DFT results

compound	space group	case	functional	result	experiment
orthorhombic CaCu₂SiS₂Se₂	Fmm2	-	PET-OMAD-S (machine-learned potential)	compression modulus 62 GPa	-
tetragonal AsNbO₄	I4₁/a	-	DFT (r2SCAN)	mean atomic volume 11.2 Å³/atom	-
hexagonal SrAuSi	P6₃/mmc	-	DFT-PBEsol	lowest zone-centre optic mode frequency (negative when imaginary) 53.47 cm-1; 300 K lattice-scattering resistivity in the basal plane 21.31 micro-ohm cm; phonon-limited electrical resistivity ρ_c at room temperature 196.5 micro-ohm cm; electron-phonon coupling constant λ 0.509; mean free path of electrons at room temperature 4.849 nm	-
chalcopyrite ZnGeAs₂	-	+3.6% (001) biaxial strain	DFT-PBEsol	mean atomic volume 23.1 Å³/atom	unstrained ZnGeAs2 (I-42d): volume = 22.40 Å³/atom (diffraction)